Simulation summary

Task: estimate the HSE result for indium tellurate (In2TeO6) in P4_2/mnm.
Answer: computed VBM–CBM gap 2.45 eV

Task: estimate the r2SCAN+rVV10 result for SnReO3 in R-3.
Answer: computed VBM–CBM gap 0.36 eV

Q: What does r²SCAN give for TiTa2Nb3Sn2 in C2?
A: The computed VBM–CBM gap is 0.00 eV.

Q: What does r²SCAN give for CaMgZr3C2O3 in R3m?
A: The computed VBM–CBM gap is 0.00 eV.

Task: estimate the r²SCAN result for PdGa in Pnma.
Answer: computed VBM–CBM gap 0.00 eV

Task: estimate the HSE result for aluminum oxide (Al2O3) in C2/m.
Answer: computed VBM–CBM gap 6.47 eV
In experiments on Al2O3 (C2/m), the band gap is 7.4 eV (θ).

Q: What does HSE give for delafossite copper gallium oxide?
A: The computed VBM–CBM gap is 2.50 eV.
In the lab, CuGaO2 (R-3m) shows a band gap of 2.55 eV (powder, optical absorption).

Task: estimate the r²SCAN result for Nb6InSi in F4_132.
Answer: computed VBM–CBM gap 0.00 eV

Task: estimate the HSE result for Li2Zn2InGaP4 in P-4m2.
Answer: computed VBM–CBM gap 1.68 eV

Task: estimate the r²SCAN result for Ag3Zn2Ga in P-3m1.
Answer: computed VBM–CBM gap 0.00 eV

Q: What does r2SCAN+rVV10 give for CsRu(CN)3 in P4bm?
A: The computed VBM–CBM gap is 2.75 eV.

Q: What does r2SCANh give for Ba3CaMg5Bi6 in P31m?
A: The computed VBM–CBM gap is 1.48 eV.

Q: What does HSEsol give for Sr2MgAs2 in Cmc2_1?
A: The computed VBM–CBM gap is 1.78 eV.

Task: estimate the DD-RSH-CAM with spin-orbit coupling result for CuAu-ordered copper aluminum disulfide.
Answer: computed VBM–CBM gap 3.49 eV
Measurements on CuAlS2 (I-42d) find a band gap of 3.4 eV.

Task: estimate the HSE result for Cd2SeS in Pmc2_1.
Answer: computed VBM–CBM gap 1.80 eV

Q: What does r2SCANh give for ScMg3Al5C6 in Cm?
A: The computed VBM–CBM gap is 1.99 eV.

Task: estimate the DD-RSH-CAM with spin-orbit coupling result for Cs6Ni3As2P4 in Cmcm.
Answer: computed VBM–CBM gap 2.17 eV

Q: What does HSE give for Th4TiGe4MoN14 in P1?
A: The computed VBM–CBM gap is 3.55 eV.

Task: estimate the PBE0 result for NaScTi2O6 in P2_1/m.
Answer: computed VBM–CBM gap 5.79 eV

Task: estimate the G0W0 with spin-orbit coupling result for Tl2BaSnTe4 in Pnma.
Answer: computed VBM–CBM gap 1.48 eV

Q: What does G0W0 with spin-orbit coupling give for Mg3Si2Te6 in R-3?
A: The computed VBM–CBM gap is 2.37 eV.

Task: estimate the HSE06 with spin-orbit coupling result for Pb2Cd3O7 in Cmc2_1.
Answer: computed VBM–CBM gap 0.75 eV

Q: What does DD-RSH-CAM with spin-orbit coupling give for ZnGa2GeN4 in Pmn2_1?
A: The computed VBM–CBM gap is 3.72 eV.
As measured, ZnGa2GeN4 (alloy, P63mc) has a band gap of 3.02 eV.

Task: estimate the r²SCAN result for PrNi2B2C in I4/mmm (remark: 4f levels left out).
Answer: computed VBM–CBM gap 0.00 eV
In experiments on it, the band gap is 0 eV (metallic, no gap).

Q: What does G0W0 with spin-orbit coupling give for YNb3O6 in P6_322?
A: The computed VBM–CBM gap is 2.25 eV.

Q: What does r2SCAN+rVV10 give for trifluorosulfonium tetrafluoroborate ((SF3)(BF4)) in P2_13?
A: The computed VBM–CBM gap is 6.51 eV.

Q: What does HSE give for BiScGe2Te6 in R3?
A: The computed VBM–CBM gap is 1.70 eV.

Q: What does B3LYP give for Ti3SnO8 in C2/m?
A: The computed VBM–CBM gap is 4.54 eV.

Task: estimate the r2SCANh result for Zn4Te3S in Pmn2_1.
Answer: computed VBM–CBM gap 2.42 eV

Q: What does r²SCAN give for trirutile zinc tantalate?
A: The computed VBM–CBM gap is 3.45 eV.
Experiment gives ZnTa2O6 (Pbcn) a band gap of 4.36 eV.

Task: estimate the HSE result for K3Na2AlGe2S8 in P1.
Answer: computed VBM–CBM gap 3.73 eV

Task: estimate the r²SCAN result for Ca5Ir3O12 in P-62m.
Answer: computed VBM–CBM gap 0.00 eV